Na₂LaO₆I (R-3, rhombohedral), N_O, 1 out of 18 by DSH → calculated maximum gap around the Fermi energy 4.615 eV, calculated HOMO-LUMO gap 4.615 eV, total spin moment ms of the cell 1 Bohr magnetons, maximum local spin moment 0.618 Bohr magnetons
SiSn (P3m1) by GW (G₀W₀@r²SCAN) → calculated maximum gap around the Fermi energy 0.760 eV, calculated HOMO-LUMO gap 0.760 eV
Te₂SeO₇, Bi_Te in a sheet, 1 out of 8 by HISS → calculated maximum gap around the Fermi energy 3.424 eV, calculated HOMO-LUMO gap 1.756 eV, total spin moment ms of the cell 1 Bohr magnetons, maximum local spin moment 0.156 Bohr magnetons
CuCo2As2O8 (P-1), P substituting for As, 1 in 8 by HSE06 (remark: doubtful) → calculated maximum gap around the Fermi energy 2.826 eV
monoclinic ZnWO₄ by HISS → calculated maximum gap around the Fermi energy 5.130 eV, calculated HOMO-LUMO gap 5.130 eV
AuAlS₂ (R-3m, rhombohedral), V_Au⁰, cell size N_atoms = 64 by LDA → calculated maximum gap around the Fermi energy 1.877 eV, calculated HOMO-LUMO gap 0.000 eV
K₂GeSe₃ (P-1, triclinic) by DSH → calculated maximum gap around the Fermi energy 3.857 eV, calculated HOMO-LUMO gap 3.857 eV
LiScPtGe (F-43m, cubic), Si_Ge, 1 out of 8 by r2SCAN → calculated maximum gap around the Fermi energy 1.185 eV, calculated HOMO-LUMO gap 1.185 eV
wolframite-type GaTaO₄ (P2/c, monoclinic), Gd_Ta, 1 out of 4 by HSE06 (remark: doubtful: the cell isn't fully relaxed) → calculated maximum gap around the Fermi energy 3.228 eV, calculated HOMO-LUMO gap 1.523 eV, total spin moment ms of the cell 5 Bohr magnetons, maximum local spin moment 6.901 Bohr magnetons [lab value: undoped GaTaO4 (P2/c): band gap = 4.61 eV (powder, diffuse reflectance)]
In7P4As3 (R3m) by r²SCAN+D3(BJ)-ATM → calculated maximum gap around the Fermi energy 0.495 eV, calculated HOMO-LUMO gap 0.495 eV
Na₃Ag₃Mn₃Te₅S (P31m, trigonal), intermediate pair configuration by r²SCANh (remark: not the ground state) → calculated maximum gap around the Fermi energy 1.214 eV, calculated HOMO-LUMO gap 1.214 eV, total spin moment ms of the cell 30 Bohr magnetons, maximum local spin moment 4.553 Bohr magnetons
InGaZnO₄ (R3m, rhombohedral) by r²SCAN50 → calculated maximum gap around the Fermi energy 6.441 eV, calculated HOMO-LUMO gap 6.441 eV [lab value: InGaZnO4 (R-3m): band gap = 3.27 eV (powder, optical gap)]
La₂CrO₆ (C2/c, monoclinic), F_O (site 3 of 3), 1 out of 24 by r2SCAN (remark: doubtful) → calculated maximum gap around the Fermi energy 2.002 eV [lab value: undoped La2CrO6 (C2/c): band gap = 2.39 eV (powder, diffuse reflectance absorption edge)]
InCrS₃, ultrathin sheet by LDA → calculated maximum gap around the Fermi energy 0.904 eV, calculated HOMO-LUMO gap 0.904 eV
Al₁₃Ge₂P₁₀Sb₅ (P1, triclinic), closely spaced impurity pair by PBEsol → calculated maximum gap around the Fermi energy 0.364 eV, calculated HOMO-LUMO gap 0.159 eV
Mg3MoN4 (Pmn21), Ga substituting for Mg (site 1 of 2), 1 in 12 by HSE06 → calculated maximum gap around the Fermi energy 3.504 eV, calculated HOMO-LUMO gap 0.077 eV, total spin moment ms of the cell 1 Bohr magnetons, maximum local spin moment 0.305 Bohr magnetons
KNaPH (P3m1), Rb substituting for K, 1 in 18 by M08-SO → calculated maximum gap around the Fermi energy 2.976 eV, calculated HOMO-LUMO gap 2.976 eV
Na₂MgZrSe₄ (P2/m, monoclinic), V_Se⁰ (next to 2 Mg, 3 Na and 1 Zr), cell size N_atoms = 32 by DD-RSH-CAM → calculated maximum gap around the Fermi energy 1.702 eV, total spin moment ms of the cell 0.000 Bohr magnetons, maximum local spin moment 0.000 Bohr magnetons
Mg₃Ta₆O₁₁ (P-3m1, trigonal), P_O (next to 4 Ta), 1 out of 22 by HSE06 → calculated maximum gap around the Fermi energy 0.519 eV, calculated HOMO-LUMO gap 0.000 eV
Na3GaI4 (I4/mmm) by HISS → calculated maximum gap around the Fermi energy 2.934 eV, calculated HOMO-LUMO gap 2.934 eV
In₅Al₃As₂Sb₆ (Pm, monoclinic), Te_Sb (site 1 of 6), 1 out of 12 by HSE06 → calculated maximum gap around the Fermi energy 0.533 eV, calculated HOMO-LUMO gap 0.000 eV
NaMgSO₄F (C2/c, monoclinic), Mg_Na⁰, cell size N_atoms = 32 by HSE06 → calculated maximum gap around the Fermi energy 6.957 eV, calculated HOMO-LUMO gap 0.000 eV
RhGeTe (Pbca, orthorhombic) by optB88-vdW → calculated maximum gap around the Fermi energy 0.276 eV, calculated HOMO-LUMO gap 0.276 eV
Zn4P6N12O (I-43m), Ga substituting for Zn, 1 in 8 by HSE06 → calculated maximum gap around the Fermi energy 2.106 eV, calculated HOMO-LUMO gap 1.675 eV, total spin moment ms of the cell 1 Bohr magnetons, maximum local spin moment 0.201 Bohr magnetons
InAl₇As₇Sb (Cm, monoclinic), Al_As⁰ (site 1 of 7), cell size N_atoms = 48 by RS-DDH (remark: doubtful) → calculated maximum gap around the Fermi energy 0.627 eV, calculated HOMO-LUMO gap 0.627 eV
alpha-TeO2 (P41212), Li substituting for Te, 12.5% Li by HSE06 → calculated maximum gap around the Fermi energy 1.006 eV, calculated HOMO-LUMO gap 0.000 eV [lab value: undoped TeO2 (P43212): band gap = 3.69 eV (powder, 295 K, diffuse reflectance)]
In₂Ga₂S₃Se₃ (C2, monoclinic), V_Se⁰ (site 1 of 2), cell size N_atoms = 30 by HSE06 → calculated maximum gap around the Fermi energy 0.260 eV
Cd₃HgS₃Se (Cm, monoclinic), In_Hg, 1 out of 4 by HSE06 → calculated maximum gap around the Fermi energy 1.181 eV, calculated HOMO-LUMO gap 0.000 eV
Pb₇F₁₂Cl₂ (P-6, hexagonal) by optB86b-vdW → calculated maximum gap around the Fermi energy 4.182 eV, calculated HOMO-LUMO gap 4.182 eV
Ge-III by HSE06 → calculated maximum gap around the Fermi energy 0.968 eV, calculated HOMO-LUMO gap 0.968 eV
SnGe₁₄Si (P3m1, trigonal) by HISS → calculated maximum gap around the Fermi energy 0.232 eV, calculated HOMO-LUMO gap 0.232 eV
TiGeO₄ (Cmmm, orthorhombic), Ti_Ge⁰, cell size N_atoms = 24 by PBEsol → calculated maximum gap around the Fermi energy 1.407 eV, calculated HOMO-LUMO gap 1.407 eV